DFT results

| formula | space group | system | theory | theoretical E_gap [eV] | expt. |
|---|---|---|---|---|---|
| MoOI4 | P1 | - | HSE06 | 0.0 | - |
| NbVFe2 | P4/mmm | - | LDA | 0.0 | - |
| AlGa4P2As3 | Cm | - | HSE06 | 2.0 | - |
| Sr2IrNiO6 | I4/m | (100) surface, 10.9 Å film | HSE06 | 0.7 | - |
| Bi2AsTe | R-3m | (10-10) surface, 7.8 Å film | PBEsol | 0.0 | - |
| V5Au | Cmmm | (1 0 0) facet, 8.7 Å slab | r2SCAN | 0.0 | - |
| LaCO | C2/m | (0 1 0) facet, 4.0 Å slab | r2SCAN | 4.0 | - |
| MnRh5In4 | P4/mmm | (110) surface, 6.7 Å film | PBEsol | 0.0 | - |
| Hf2ZrTiN4 | R-3m | (11-20) surface, 6.3 Å film | r2SCAN+rVV10 | 0.0 | - |
| TlCdCrCl6 | P312 | (11-20) surface, 9.7 Å film | HSE12 | 3.5 | - |
| Ba3Ca3AsP5 | R3 | - | optB88-vdW | 0.3 | - |
| Zr5TaRu8AlGa | P2/m | - | r2SCAN | 0.0 | - |
| PbCGe2Si6 | Cm | - | r2SCAN | 0.0 | - |
| MgV2Ir3 | P4/mmm | (110) surface, 9.9 Å film | HSE06 | 0.0 | - |
| Mg2ZnHgSe2Te2 | Amm2 | - | HSE06 | 1.7 | - |
| Sr6SeTe5 | C2/m | - | r2SCAN | 2.2 | - |
| MgSnCoF6 | P312 | (11-20) facet, 5.3 Å slab | HSE06 | 5.0 | - |
| magnesium carbodiimide (MgCN2) | R-3m | - | HSE06 | 5.2 | - |
| CdHg2Zn2Se5 | Imm2 | (0 1 0) facet, 6.3 Å slab | HISS | 2.0 | - |
| Sr2HfZrO6 | Fm-3m | - | PBEsol | 3.5 | - |
| ZrAuAl2 | - | slab model of the (001) surface, film thickness ~13 Å, plane indexed on the ordered lattice, In replacing the outermost Al atoms | HSE06 | 0.0 | - |
| Sb2Se3 | - | sheet | HSE06@PBE | 1.2 | - |
| Nb3Rh | Fm-3m | (1 1 0) facet, 9.0 Å slab | BEEF-vdW | 0.0 | bulk Nb3Rh (Pm-3n): band gap = 0 eV (a metal, no gap) |
| tantalum diarsenide (TaAs2) | - | slab model of the (101) surface, thickness ~10 Å, Si replacing the outermost As atoms | LDA | 0.0 | - |
| V4MnAl | P4/mmm | (1 1 0) facet, 4.2 Å slab | HSE06 | 0.0 | - |
| Ca4Pd2N | I4/mmm | (1 0 0) facet, 7.0 Å slab | HSE06 | 0.0 | - |
| KHg2AlS4 | I222 | - | LDA | 1.5 | - |
| TiNb3C2P2 | P3m1 | - | v2-sregTM | 0.0 | - |
| V8Sn | I4/mmm | - | HISS | 0.0 | - |
| Mg2Al3InTe8 | Pm | - | PBEsol | 1.0 | - |
| ordered K1.5Na0.5O | P-3m1 | - | WC | 0.5 | - |
| Mg4TiPt5 | P4/mmm | - | HSE06 | 0.0 | - |